Computed values

- Ca2CoCuN [P4/mmm]: r²SCAN Neel temperature 308 K, mean field temperature 688 K, Curie Weiss temperature -612 K, magnon bandwidth 317 meV
- Ruddlesden–Popper Sr3Ir2O7 [I4/mmm]: r²SCAN Neel temperature 136 K; vs experiment: Sr3Ir2O7 (phase not stated): Néel temperature 285 K (weak ferromagnetic moment at onset)
- EuSn3 [Pm-3m]: r²SCAN+U Neel temperature 40 K, mean field temperature 51 K, magnon bandwidth 6.3 meV; vs experiment: Néel temperature 36.5 K (in 6.5 kOe field, magnetic measurements)
- K2FeO3 [C2/c]: r²SCAN Neel temperature 60 K, mean field temperature 378 K, Curie Weiss temperature -387 K, magnon bandwidth 50 meV, fastest magnon speed 20 km/s
- NbVC2 [R-3m]: r²SCAN Neel temperature 61 K, mean field temperature 77 K, Curie Weiss temperature -2.0 K, magnon bandwidth 164 meV
- Ca4MnFe3O10 [P2_1/c]: r²SCAN Neel temperature 329 K
- Li4AlCr3O8 [P2/m]: r²SCAN Neel temperature 99 K, slowest magnon speed 1.9 km/s
- Sc5Zn3 [P4/mmm]: r²SCAN Neel temperature 153 K, Curie Weiss temperature 294 K
- Zr2Mo3Mn [R-3m]: r²SCAN (remark: With all its spins parallel, the crystal lies 32 meV per spin above this order in r2SCAN, which is far more than in the model. So its spins don't follow the model, and none of these values can be relied on) Neel temperature 246 K, mean field temperature 414 K, Curie Weiss temperature 311 K, magnon bandwidth 169 meV, fastest magnon speed 13 km/s
- Ag3RuO4 [P4_122]: r²SCAN Neel temperature 105 K, mean field temperature 159 K, Curie Weiss temperature -34 K, magnon bandwidth 44 meV, fastest magnon speed 8.7 km/s
- Ag2Cu2O3 [I4_1/amd]: r²SCAN Neel temperature 45 K, mean field temperature 91 K, Curie Weiss temperature -136 K
- NiCr2S4 [C2/m]: r²SCAN Neel temperature 157 K, mean field temperature 254 K, magnon bandwidth 70 meV; vs experiment: Néel temperature 180 K (by neutron diffraction, on a powder)
- AuCrS4 [P2/m]: r²SCAN Neel temperature 154 K, mean field temperature 197 K, magnon bandwidth 48 meV
- LaTiSb2 [P4/nmm]: r²SCAN Neel temperature 165 K, mean field temperature 312 K, Curie Weiss temperature 304 K, magnon bandwidth 322 meV
- V2Ni3Si [R-3m]: r²SCAN (remark: With all its spins parallel, the crystal lies 12 meV per spin above this order in r2SCAN, which is far less than in the model. So its spins don't follow the model, and none of these values can be relied on) Neel temperature 374 K, magnon bandwidth 181 meV, fastest magnon speed 19 km/s, slowest magnon speed 16 km/s
- Mn4Ta2O9 [P-3c1]: r²SCAN Neel temperature 132 K, mean field temperature 202 K, Curie Weiss temperature -266 K, magnon bandwidth 24 meV, fastest magnon speed 7.9 km/s, slowest magnon speed 4.7 km/s; vs experiment: Néel temperature 104 K (corundum type)
- Pd2VSe4 [C2/m]: r²SCAN Neel temperature 106 K, mean field temperature 144 K, Curie Weiss temperature -113 K, magnon bandwidth 58 meV
- Ba2SnRuO6 [Fm-3m]: r²SCAN Neel temperature 22 K, Curie Weiss temperature -54 K
- TiVRu2 [Fm-3m]: r²SCAN Neel temperature 37 K, mean field temperature 59 K, Curie Weiss temperature -42 K, magnon bandwidth 99 meV, fastest magnon speed 36 km/s
- Ti3Te [P2_1/m]: r²SCAN (remark: The state that began with all its spins parallel has lost its moments, and lies 6.4 meV per spin above this order in r2SCAN, which is far less than parallel spins do in the model. So its spins don't follow the model, and none of these values can be relied on) Neel temperature 66 K, mean field temperature 112 K, Curie Weiss temperature -157 K, magnon bandwidth 185 meV, fastest magnon speed 60 km/s, slowest magnon speed 27 km/s
- Sr2MnGaO5 [Ima2]: r²SCAN Neel temperature 147 K, mean field temperature 228 K, Curie Weiss temperature -224 K, magnon bandwidth 33 meV, fastest magnon speed 14 km/s
- CaFeCoAs2 [I-4m2]: r²SCAN Neel temperature 433 K, mean field temperature 720 K, Curie Weiss temperature -762 K
- Ba2FeSe3 [Pnma]: r²SCAN Neel temperature 29 K
- HfFeAs [Pnma]: r²SCAN Neel temperature 456 K, slowest magnon speed 16 km/s